[DFT (PBEsol)] C4H6O2S2 (P-1) (remark: doubtful): electron band mass = 3.55 m₀
[CHGNet 0.3.0 (machine-learned potential)] rock-salt SnSe (Fm-3m), +2.25% biaxial strain in the (111) plane: volume per atom = 27.7 Å³/atom; vs experiment: unstrained SnSe (Fm-3m): volume = 27.27 Å³/atom (diffraction)
[MS0] Zr2Rh4NiPd (Cmmm): D(E) averaged from about 0.2 eV below to about 0.2 eV above EF = 0.788 states/eV per atom
[MACE-MPA-0 (machine-learned potential)] WPt2Ni2 (C2/m): E_form = -0.23 eV atom⁻¹
[PET-OMat-S (machine-learned potential)] Ir12FeCo2 (I4/m): B0 = 260 GPa
[v2-sregTM] Sn2S3Te (P3m1): D(E) averaged from about 0.2 eV below to about 0.2 eV above EF = 0.210 states/eV per atom
[PET-OMat-S (machine-learned potential)] Sc3GeN (Pm-3m): B0 = 107 GPa
[hybrid DFT (HSE06)] Li3NbO4 (I-42m): E_form = -2.48 eV atom⁻¹
[PBEsol+DMFT] LaFeSi2 (Cmcm): largest persistent d-electron local moment in the paramagnet = 0.321 μ_B, largest unscreened (instantaneous) d-shell local moment = 1.718 μ_B, quasiparticle mass renormalisation = 1.311
[DFT (PBEsol)] BaBiBS4 (C2/m): E_form = -0.97 eV atom⁻¹
[hybrid DFT (HSE06)] Ge5Si10C (P3m1), +1% biaxial strain in the (0001) plane: D(E) averaged from about 0.4 eV below to about 0.4 eV above EF = 0.027 states/eV per atom
[SOGGA] TiAuF6 (Fm-3m): D(E) averaged from about 0.2 eV below to about 0.2 eV above EF = 0.650 states/eV per atom